Calculated properties

Q: What does BLYP give for CaZrBi2 [R-3m]?
A: The theoretical band gap E_g is 0.00 eV.

In experiments on ZrN (Fm-3m), the band gap is 0 eV (a metal, no gap).
Task: estimate the optB86b-vdW result for ZrN [P63/mmc] (started as P-3m1).
Answer: theoretical band gap E_g 0.00 eV

Task: estimate the r2SCAN result for CsGeBrI2 [P4/mmm].
Answer: theoretical band gap E_g 0.56 eV

In the lab, unstrained MoN (phase not stated) shows a band gap of 0 eV (a metal, no gap).
Q: What does LAK give for NiAs-type molybdenum mononitride [P6_3/mmc] (-4.5% strain applied along the [0001] axis)?
A: The theoretical band gap E_g is 0.00 eV.

In the lab, Si (diamond cubic, Fd-3m) at ambient pressure shows a band gap of 1.12 eV (300 K, absorptance spectroscopy with Tauc analysis).
Task: estimate the PBE result for silicon (Si) [C2/m] (external pressure of 10 GPa).
Answer: theoretical band gap E_g 0.00 eV

Measurements on unstrained PbTe (Fm-3m) find a band gap of 0.3 eV (approximate).
Task: estimate the PBE0 result for rock-salt PbTe [Fm-3m] (+2.4% uniaxial strain along [001], other dimensions held).
Answer: theoretical band gap E_g 1.72 eV

Task: estimate the PBE result for TaVN2 [P3m1] (external pressure of 3 GPa).
Answer: theoretical band gap E_g 0.00 eV

Task: estimate the PBE0@PBE result for SnSi3O8 [P3].
Answer: theoretical band gap E_g 6.10 eV

In experiments on K3Sb (α) at ambient pressure, the band gap is 1.1 eV.
Q: What does PBE give for potassium antimonide (K3Sb) [Fm-3m] (external pressure of 2 GPa)?
A: The theoretical band gap E_g is 1.62 eV.

Experiment gives GeO2 (rutile, P42/mnm) a band gap of 4.68 eV.
Task: estimate the HSE06@PBE result for alpha-PbO2-type GeO2 [Pbcn].
Answer: theoretical band gap E_g 3.63 eV

Task: estimate the PBEsol result for Cs2Ni3P2I2 [Fmm2] (external pressure of 0.5 GPa).
Answer: theoretical band gap E_g 1.21 eV

Task: estimate the HSE03 result for Ga6PAs2Sb3 [P3m1] (constrained to the In6PAs2Sb3 lattice).
Answer: theoretical band gap E_g 0.00 eV

Q: What does GW (G0W0 from PBE) give for ordered Ge0.75Si0.25 [P6_3mc] (under +3% shear between [0001] and [1-100]) (remark: doubtful: the step to a band edge, which was taken from another method's bands, may not hold here)?
A: The theoretical band gap E_g is 0.45 eV.

Task: estimate the PBE result for CdCrF4 [I4/mcm] (under +3% shear between [110] and [001]) (remark: doubtful: the gap is so narrow that the bands may be crossed or inverted).
Answer: theoretical band gap E_g 0.10 eV

Task: estimate the r2SCAN result for a sheet of HfSnS4.
Answer: theoretical band gap E_g 0.68 eV

Q: What does PBEsol0 give for Ga4Te2SeS [P3m1] (-2.4% isotropic strain within the (0001) plane)?
A: The theoretical band gap E_g is 1.64 eV.